Computed values

Formula, Space group, Case, Functional, Volume per atom [Å^3/atom], lab value
TiHf2CN2, Imm2, -, PBEsol, 11.0, -
KAsF6, R-3, +3% strain applied along the [0001] axis, r2SCAN, 14.1, "unstrained KAsF6 (R-3): volume 14.17 Å³/atom (291 K, diffraction)"
AlGaInP3, P6_3mc, -, PET-MAD-S 1.6 (machine-learned potential), 22.1, -
In3P2As, Cm, -, HSE06, 26.6, -
Pd3B2, R-3c, -, PET-OMAD-S (machine-learned potential), 11.6, -
BaMnN3, Cmcm, -, r2SCAN, 14.6, -
SnPb6Te7, R-3m, -, PET-MAD-S 1.6 (machine-learned potential), 34.8, -
Ge4As7N, R3, -, vdW-DF2, 24.1, -
L10 RhV, -, -, rMS-RPBEl, 13.5, volume 13.58 Å³/atom (diffraction)
BiPbO2F, P2_1/m, -, r2SCAN, 18.2, -
MgCsRbBrCl3, I4mm, -, PBEsol, 30.5, -
Co4LuY3, Cm, -, r2SCAN, 19.7, -
TaNb2, Cmcm, -, BLYP, 18.8, -
Pb2SrCs2Se4, C2/m, -1.5% isotropic strain within the (001) plane, r²SCAN+rVV10, 35.1, -
ZnAg2SiO4, Pc, -1% strain applied along the [001] axis, HSE06, 13.2, unstrained ZnAg2SiO4 (Pc): volume 12.98 Å³/atom (diffraction)
La4SbAs3, Pm-3m, -, PET-OMAD-S (machine-learned potential), 30.5, -